Calculated properties

NiFe7 intermetallic (Cmmm, No. 65), same cell size and shape as NiCu7 by GGA-PBE -> calculated band gap 0.0 eV
TiCrC2 (R-3m), +1.6% biaxial strain in the (11-20) plane, other dimensions held by GGA-PBEsol -> calculated band gap 0.0 eV
alpha-SnO (P4/nmm, No. 129), biaxially strained by -0.75% in the (001) plane by TPSS -> calculated band gap 0.0 eV [measured: unstrained SnO (P4/nmm): band gap = 0.7 eV]
PbFe2SnO6 (lead iron tin oxide) (P4/mmm, No. 123) by LDA -> calculated band gap 0.0 eV
γ-InSe by r²SCAN+D3(BJ) -> calculated band gap 0.7 eV [measured: band gap = 1.35 eV (at an unstated temperature, from exciton peaks in transmission)]
Pb2P2S7 (C2, No. 5), +1% uniaxial strain parallel to [001] by mBJ -> calculated band gap 2.5 eV
2H-WSe2 by GW (G₀W₀@PBE) -> calculated band gap 1.3 eV [measured: band gap = 1.2 eV (indirect)]
antifluorite Mg2Sn (Fm-3m), at 6 GPa by GW (G₀W₀@PBE) -> calculated band gap 0.3 eV [measured: Mg2Sn (antifluorite, Fm-3m) at ambient pressure: band gap = 0.21 eV (298 K)]